DFT results

LaPd2Ga3 in P6/mmm (on the lattice of LaCu2Ga3) was studied in r2SCAN, where its resistivity ρ at 300 K equals 18.8 μΩ-cm.

CdGa4Sb4S in R3m was studied in PET-OMAD-S (machine-learned potential), where its elastic constant C44 equals 20.71 GPa, its Voigt-Reuss-Hill Poisson ratio ν_VRH equals 0.287, its v_L (polycrystal) equals 3.873 km s⁻¹, its shear sound speed (polycrystalline) equals 2.115 km s⁻¹ and its Θ_D (elastic) equals 231.9 K.

LaAsO4 in I4_1/amd (on the lattice of LaVO4) was studied in rMGGAC, where its calculated band gap equals 5.23 eV.

B1 CdS (-0.5% uniaxial strain along [111]) was studied in MACE-MPA-0 (machine-learned potential), where its strain energy E_s equals 0.128 meV/atom and its uniaxial stress σ (positive in tension) equals -0.394 GPa.

Within PBEsol, delafossite PdCoO2 in R-3m (at 10 GPa) is found to have a calculated band gap of 0.00 eV. Experimentally, PdCoO2 (R-3m) at ambient pressure has a band gap of 0 eV (a metal, no gap).

Within HSE06, ordered Mg0.5Cd0.25Zn0.25O in I-42m (+2.4% biaxial strain in the (001) plane) is found to have a calculated lowest direct band-gap energy E_dir of 2.995 eV.

Within HSE06, Sr2GeSiN4 in I-4 (on the lattice of Ca2GeSiN4) is found to have a calculated lowest direct band-gap energy E_dir of 5.327 eV.

NbPtMo2S8 in P-6m2 was studied in LDA, where its electronic density of states near the Fermi level (within about 0.4 eV) equals 0.436 states/eV per atom.

Nb2TaMo in Pmmm (on the lattice of Nb2WMo) was studied in vdW-DF2 (remark: without LO-TO splitting), where its maximum zone-center phonon frequency (no LO-TO splitting) equals 233 cm^-1.

CaMgSe2 in R-3m was studied in r2SCAN, where its lattice parameter along the a axis equals 4.033 angstrom, its lattice constant c equals 19.77 angstrom, its mass per unit volume equals 3.976 g cm⁻³, its mean NN distance equals 2.815 angstrom and its shortest distance between magnesium and a neighbouring atom equals 2.775 angstrom.

ZrTa2Al4 in I4/mmm was studied in SevenNet-0 (machine-learned potential), where its lowest q = 0 optical phonon frequency ν_opt (minus sign if imaginary) equals 26.82 cm^-1.

Within r2SCAN, pyrite-type GeN2 in Pa-3 is found to have a static dielectric constant of 14.7.

Within PBEsol, WPt in P-1 is found to have a compression modulus of 311 GPa.

ordered In0.5Al0.5As0.75Sb0.25 in R3m (+3% uniaxial strain along [1-100]) was studied in PET-OMat-S (machine-learned potential) (remark: without LO-TO splitting), where its maximum zone-center phonon frequency (no LO-TO splitting) equals 339 cm^-1.

MgGa2O4 in Cmcm was studied in optB88-vdW, where its CBM effective mass equals 0.27 m_0.

AuNO2F6 in P2/m was studied in HSE06+D3(BJ) (remark: without LO-TO splitting), where its maximum zone-center phonon frequency (no LO-TO splitting) equals 2516 cm^-1.

MgHfN2 in R-3m was studied in MACE-MPA-0 (machine-learned potential), where its average volume per atom equals 11.2 Å^3/atom.

NbMo7 in Im-3m was studied in r2SCAN, where its mass per unit volume equals 9.988 g cm⁻³, its mean NN distance equals 2.743 angstrom, its lattice parameter along the a axis equals 6.335 angstrom and its mean Nb-site bond distance (CN = 8) equals 2.743 angstrom.

Ta2V2WFe in P4mm was studied in PET-OMat-S (machine-learned potential) (remark: without LO-TO splitting), where its maximum zone-center phonon frequency (no LO-TO splitting) equals 288 cm^-1.

Within WC, Pd3Pt5 in Amm2 is found to have an electronic density of states near the Fermi level (within about 0.4 eV) of 1.668 states/eV per atom.

SrZn2SnGe in I4mm (on the lattice of SrZn2GaGe) was studied in LAK, where its electronic density of states near the Fermi level (within about 0.2 eV) equals 0.258 states/eV per atom.

Within HSE06, Au5In in C2/m is found to have a lowest q = 0 optical phonon frequency ν_opt (minus sign if imaginary) of 39.88 cm^-1.

HfMoS2Te2 in P-3m1 was studied in rVV10+SOC (remark: doubtful), where its magnetization M equals 0.00 μB/atom.

Zr5Nb3Pd2 in Amm2 was studied in WC (remark: doubtful: it includes the strain energy of another functional's geometry), where its heat of formation equals -0.13 eV per atom.